Calculated properties

[r²SCAN] Y2Rh2In [P4/mbm]: volume = 21 Å³/atom
[r²SCAN] La2SbS5Br [Pnma]: net magnetization = 0.0 μB/atom
[r2SCAN+U] TiVF6 [Fm-3m]: crystal density = 2.95 g/cm³
[r²SCAN] Fe4ZrN5 [P3m1]: E_f = -0.5 eV atom⁻¹
[HSE] Na3Mn2Cl8 [C2/c]: net magnetization = 0.0 μB/atom
[r2SCAN with spin-orbit coupling] NaTaN2 [R-3m]: r2SCAN spin splitting at the valence band maximum = 0.000 meV, Rashba spin-orbit coupling strength at the top of the valence band in r2SCAN = 0.00 eV Å, CB-edge spin splitting Δ_c from r2SCAN = 0.000 meV, Rashba parameter at the conduction band minimum (r2SCAN) = 0.00 eV Å, valence-band-edge valley splitting calculated with r²SCAN = 0.000 meV
[r2SCAN+rVV10] CsMnAs [P4/nmm]: volume = 28 Å³/atom
[PBEsol+U+V] K2MnF5 [P4/mmm], element: Mn: mean U_LR = 5.30 eV, average metal–ligand intersite Hubbard V from linear response = 1.32 eV, d-state share of the valence band edge calculated with PBEsol+U+V = 47 %
[PBEsol+DMFT at 600 K with U = 4.2 eV] SrLaTiO4 [C2/m], u: 4.2, double counting: following, kelvin: 600: magnetic-ion contribution to the states at the poorer edge of the DMFT gap (0 if there is no gap or a wide band sets it) = 0.0 %
[r2SCAN+U] nickel tungstate [P2/c]: crystal density = 7.91 g/cm³, energy relative to the most stable decomposition products = -61 meV per atom
[r²SCAN] ThIrI [P4/nmm]: net magnetization = 0.0 μB/atom
[HSE] aluminum tantalate [C2/m]: calculated E_g = 5.8 eV
[GGA-PBE] K2Pd3S4 [Fddd]: crystal density = 3.97 g/cm³, energy relative to the most stable decomposition products = -53 meV per atom, cohesive energy per atom = 3.53 eV atom⁻¹
[r2SCAN+U] Ba2HfMoO6 [P4/mmm]: crystal density = 7.60 g/cm³, energy relative to the most stable decomposition products = 17 meV per atom
[GGA-PBE] HfPtSi [Pnma]: volume = 16 Å³/atom; vs expt.: volume = 15.91 Å³/atom (diffraction)
[PBE0] KBiF6 [R-3]: calculated E_g = 6.7 eV
[r2SCAN+rVV10] Nb2SeI5 [Cc]: crystal density = 5.61 g/cm³, energy relative to the most stable decomposition products = 60 meV per atom, cohesive energy per atom = 3.59 eV atom⁻¹
[GGA-PBEsol] UNiBi2 [P4/nmm]: maximum on-site magnetic moment = 1.96 μ_B, μ_0M = 0.00 T, absolute spin polarisation at the Fermi level = 0.0 %, min(E_non-FM) − E_FM = -43 meV per magnetic atom
[HSE] Li2WO4 [P21/c]: net magnetization = 0.0 μB/atom
[r²SCAN] potassium yttrium sulfate [C2]: high-frequency dielectric constant ε_∞ = 2.51, min ω_opt(Γ) = 96 cm⁻¹, highest optical phonon frequency for q → 0 including the nonanalytic term = 1314 cm⁻¹
[r2SCAN+U] FeGaN2F6 [Ima2]: crystal density = 3.30 g/cm³, energy relative to the most stable decomposition products = 14 meV per atom
[r²SCAN] HfNi2Si2 [I4/mmm]: volume = 13 Å³/atom
[DD-r2SCANH with spin-orbit coupling] YHSe [P-6m2]: DD-r2SCANH minimum direct gap minus fundamental gap = 0.31 eV
[r²SCAN] Tl3OsO5 [Pmma]: E_f = -1.0 eV atom⁻¹